Task: estimate the r2SCAN result for SrThN2 (space group R-3m).
Answer: atomic volume 18.3 Å³/atom

Q: What does r²SCAN+rVV10 give for hexagonal YNi4B (space group #191)?
A: The atomic volume is 12.0 Å³/atom.

Task: estimate the r²SCAN+D4 result for HgMoO4 (space group P2/c).
Answer: atomic volume 12.9 Å³/atom
In experiments on HgMoO4 (C2/c), the volume is 13.58 Å³/atom (diffraction).

Q: What does rev-vdW-DF2 give for orthorhombic CaBeBr4 (space group #63)?
A: The atomic volume is 28.8 Å³/atom.